PBEsol predicts that GaAl3O6 (space group R3) has a cell volume per atom of 8.8 A^3/atom. vdW-DF-C09 predicts that SrRuO3 (SRO) (space group Imma) has a formation energy from the elements of -2.16 eV per atom. r2SCAN gives PdNiGe2 (space group Pmn2_1) a cell volume per atom of 14.8 A^3/atom. Experimentally, unstrained Pb2OFCl (Cmme) has a volume of 20.61 Å³/atom (diffraction). MACE-MPA-0 (machine-learned potential) gives Pb2OFCl (space group Cmme) (+2.4% equibiaxial strain in (001)) a cell volume per atom of 23.1 A^3/atom.